formula, symmetry, system, functional, remark, result, measured
B2 RuSi, -, -, PET-OMAD-S (machine-learned potential), without LO-TO splitting, maximum zone-center phonon frequency (no LO-TO splitting) 241 1/cm, -
CdTe, P63/mmc, -, MS2, doubtful: it includes the strain energy of another functional's geometry, energy difference ΔE with respect to the wurtzite phase 151.8 meV per atom, -
B3 AlAs, -, external pressure of 1.5 GPa, GFN1-xTB (tight binding), -, volume per atom 21.3 Å^3/atom, AlAs (F-43m) at ambient pressure: volume 22.67 Å³/atom (diffraction)
antifluorite Na2S, Fm-3m, biaxially strained by -1% in the (001) plane, rVV10, -, E_strain 1.191 meV per atom; direction-averaged in-plane stress σip (positive for tension) -0.633 GPa, -
ordered Si0.5Ge0.5, Pmma, biaxially strained by -0.5% in the (001) plane, LAK, -, volume per atom 22.0 Å^3/atom, -
rocksalt InP, Fm-3m, -, r2SCAN meta-GGA, -, "near-Fermi-level density of states (DOS, window half-width ≈ 0.2 eV) 0.495 states/eV per atom", -
hawleyite (CdS), -, -, DFT (PBEsol), -, E_f -0.65 eV atom⁻¹, "formation enthalpy -147.6 kJ/mol, or -0.7651 eV/atom (powder, 298 K, oxide melt drop solution calorimetry)"
B1 HfN, -, external pressure of 5 GPa, DFT-LDA, -, "near-Fermi-level density of states (DOS, window half-width ≈ 0.2 eV) 0.286 states/eV per atom; ⟨vF⟩ 11.46 10⁵ m/s; Drude plasma energy ħω_p averaged over directions 9.617 eV; orientation-averaged ρλ product 6.325 10⁻¹⁶ Ω m²", "HfN (Fm-3m): plasma energy 8.09 eV (film, 295 K, Drude-Lorentz fit to published optical spectra)"